First-principles data

Formula & Symmetry & System & experiment & Functional & Computed E_g (direct) [eV] \\
\hline
CsAu₂Cl₃ & Cmcm, No. 63 & - & - & hybrid DFT (HSE06) & 3.188 \\
wurtzite magnesium oxide & P6₃mc, No. 186 & pressure: 3 GPa & MgO (Fm-3m) at ambient pressure: band gap = 7.8 eV & HSE06@PBE & 5.132 \\
tetragonal germania & - & biaxial ε_∥ = +2.25%, (110) plane & unstrained GeO2 (rutile, P42/mnm): band gap = 4.6 eV & GW (G0W0 from PBE) & 2.247 \\
CuPt-ordered In₀.₅Ga₀.₅As & R3m, No. 160 & - & In0.5Ga0.5As (alloy, F-43m): band gap = 0.75 eV & hybrid DFT (HSE06) & 0.236 \\
ordered In₀.₅Ga₀.₅P & P3m1, No. 156 & - & In0.5Ga0.5P (alloy, F-43m): band gap = 1.85 eV (direct) & PBE0@PBE & 2.076 \\
cadmium thiogallate (CdGa₂S₄) & - & - & smallest direct gap = 3.44 eV (direct, optical absorption) & GLLB-SC & 3.853 \\
In₂GaAlO₆ & R3, No. 146 & biaxial ε_∥ = +1.6%, (0001) plane & - & DFT-PBE & 1.892 \\
Cd₃SSe₂ & R3, No. 146 & - & - & PBEsol+D3 & 0.585 \\
Lu₂InGaSe₆ & P6̄m2, No. 187 & cell parameters taken from Sc₂InGaSe₆ & - & hybrid DFT (HSE06) & 0.302 \\
SrCaSn₂O₆ & P4/mmm, No. 123 & - & - & DFT-PBEsol & 1.564 \\
ordered Ga₀.₂₅Al₀.₇₅N & P4̄3m, No. 215 & pressure: 12 GPa & Ga0.25Al0.75N (alloy, P63mc): band gap = 5.2 eV (film, doped, 295 K, photoluminescence) & DFT-PBEsol & 3.346 \\
Ca2PbSnF8 & P4mm & - & - & HSE06@PBE & 4.191 \\